{"formula": "Pd2CuSi4", "sg": "R-3m", "xc": "r2SCAN with the coupling to phonons", "linear specific heat coefficient γel (r2SCAN, incl. any SOC correction) [mJ/(mol K²)]": 9.82}
{"formula": "CaZn2Sb2", "sg": "P-3m1", "xc": "DFT-r2SCAN", "average volume per atom [Å^3/atom]": 25.5, "experiment": "volume 25.50 Å³/atom (diffraction)"}
{"formula": "silver cadmium aluminum sulfide (AgCd2AlS4)", "sg": "No. 121", "xc": "DFT-HSE06", "highest Γ-point phonon frequency without LO–TO splitting (HSE06) [cm^-1]": 428, "IR intensity of the strongest mode (HSE06) [km/mol per formula unit]": 922, "total IR intensity per unit volume (HSE06) [km/mol per Å³]": 13.73, "relative contribution of the most intense peak to the total infrared intensity at the HSE06 level [%]": 36, "position of the strongest IR peak (HSE06) [cm^-1]": 428}
{"formula": "Sr4As2O", "sg": "No. 139", "xc": "r2SCAN+rVV10", "conduction-band density of states effective mass [m₀]": 0.35, "density of states effective mass of holes mdh [m₀]": 2.24, "closest approach in energy of the next band to the lowest conduction band in the vicinity of the CBM [eV]": 0.64, "smallest principal value of the conduction-band effective mass tensor [m₀]": 0.23, "maximum directional electron effective mass [m₀]": 0.88, "absolute CBM offset between spin channels [eV]": 0.00}
{"formula": "Fe3Ge2", "sg": "R-3m", "xc": "DFT-r2SCAN", "modulus of elasticity in shear [GPa]": 66, "modulus of elasticity [GPa]": 169}
{"formula": "lithium zinc fluoride (Li2Zn3F8)", "sg": "No. 12", "xc": "DFT-r2SCAN", "BTE-calculated LTC along the a axis at 300 K using r2SCAN [W/(m K)]": 3.03, "lattice thermal conductivity along the b axis at 300 K (BTE, r2SCAN) [W/(m K)]": 5.20, "lattice thermal conductivity along the c axis at 300 K (BTE, r2SCAN) [W/(m K)]": 5.65, "phonon mean free path at 50% cumulative lattice thermal conductivity at 300 K (BTE, r2SCAN) [nm]": 29.4, "average lattice thermal conductivity κL at 300 K without isotope scattering (Boltzmann transport equation, r2SCAN) [W/(m K)]": 4.55, "four-phonon scattering fraction for heat-carrying modes at 300 K from the Boltzmann transport equation with r2SCAN [%]": 10.4}
{"formula": "Si2(CN2)N2", "sg": "No. 41", "xc": "the Bethe-Salpeter equation (on r2SCAN's bands, from G0W0's gap)", "calculated energy of the lowest optically active exciton (with Eg from G0W0) [eV]": 6.53}
{"formula": "alpha-Ga2O3", "sg": "No. 167", "xc": "r2SCAN+U", "four-phonon scattering fraction for heat-carrying modes at 300 K from the Boltzmann transport equation with r2SCAN+U [%]": 4.8}
{"formula": "Ni3Rh5", "sg": "Cmmm", "xc": "DFT-r2SCAN", "average volume per atom [Å^3/atom]": 12.8}
{"formula": "In2S5", "sg": "C2/c", "xc": "r2SCAN, over all directions", "conduction-band effective mass [m₀]": 0.42}
{"formula": "NaPTeO5", "sg": "No. 2", "xc": "DFT-HSE06", "calculated band-gap energy [eV]": 5.09, "experiment": "band gap 3.83 eV (powder, 298 K, UV-vis-NIR diffuse reflectance)"}
{"formula": "kesterite Cu2ZnGeS4", "sg": "I-4", "xc": "DFT-HSE06", "heat of formation [eV/atom]": -0.59}